{"compound": "Mg2ZnO3", "space_group": "No. 12", "system": "-3% isotropic strain within the (001) plane", "method": "DFT-PBEsol", "remark": "without LO-TO splitting", "ω_max(Γ) [1/cm]": 605}
{"compound": "rutile magnesium difluoride", "method": "revPBE", "remark": "without LO-TO splitting", "ω_max(Γ) [1/cm]": 484, "expt.": "highest zone-centre phonon = 515 cm⁻¹ (polarized Raman scattering at room temperature)"}
{"compound": "RbLaTiNbO6", "space_group": "No. 216", "method": "SevenNet-0 (machine-learned potential)", "remark": "without LO-TO splitting", "ω_max(Γ) [1/cm]": 707}
{"compound": "ordered W0.75Mo0.25O3", "space_group": "No. 107", "method": "DFT (LDA)", "remark": "without LO-TO splitting", "ω_max(Γ) [1/cm]": 1058}